Calculated properties

Formula	Space group	System	Method	Remark	Result	experiment
Ge₂VSbTe₅	P3m1	-0.75% biaxial strain in the (0001) plane	rev-vdW-DF2	-	density of states within about 0.2 eV of the Fermi level 0.449 states/eV per atom; spin polarisation near the Fermi level 91.10 %; largest spin moment on one atom 2.098 μB; energy relative to the unstrained cell 0.877 meV/atom; mean in-plane stress, positive in tension -0.629 GPa	-
WNi	P4/mmm	-3.6% biaxial strain in the (001) plane	PET-OMat-S (machine-learned potential)	-	volume 13.1 Å³ per atom	-
ZrMgCl₃	Cmcm	-	PBE	doubtful: a missing or small moment may come from starting with too little spin, or none	lattice constant a 4.905 Å; lattice constant b 13.49 Å; lattice constant c 6.397 Å; density 3.482 g/cm³; mean distance to the nearest neighbour 2.575 Å	-
AlB2-type hafnium diboride	P6/mmm	at 4 GPa	PBEsol	-	calculated band gap 0.00 eV	HfB2 (P6/mmm) at ambient pressure: band gap 0 eV (a metal, no gap)
SnGe₅N₈	Pm	+1.8% shear strain between [001] and [010]	PBEsol	-	energy relative to the unstrained cell 0.786 meV/atom; shear stress 1.071 GPa	-
Cr3Mn3Zn2C2	P4mm	-	revPBE	doubtful: it includes the strain energy of another functional's geometry	formation energy 0.00 eV per atom	-
InNi₆Lu₁₂	Im-3	-	PBE	-	formation energy -0.41 eV per atom	-
zinc-blende GaAs	F-43m	-1.6% biaxial strain in the (001) plane	GFN1-xTB (tight binding)	without LO-TO splitting	highest zone-center phonon frequency 220 cm⁻¹	unstrained GaAs (F-43m): highest zone-centre phonon 269 cm⁻¹ (far-infrared ellipsometry)